rev-vdW-DF2 predicts that W3CrO12 (space group Cm) (P = 20 GPa) has a volume of 12 Å³/atom.
PBEsol predicts that BaAg2 (space group Cmmm) has a volume of 28 Å³/atom. Experimentally, BaAg2 (Imma) has a volume of 28.16 Å³/atom (diffraction).
PET-OMat-S (machine-learned potential) predicts that Pd2Pb (space group P63/mmc) has a shear modulus (Hill average) of 13.30 GPa, a Young's modulus (Hill average) of 38.38 GPa, an elastic constant C11 of 141.7 GPa, an elastic constant C12 of 123.5 GPa, an elastic constant C13 of 73.10 GPa and an elastic constant C33 of 181.8 GPa.
PBEsol gives Pb6S5Se (space group C2/m) (+0.8% uniaxial strain along [100]) (remark: doubtful: the gap is so narrow that the bands may be crossed or inverted) a calculated band gap of 0.1 eV.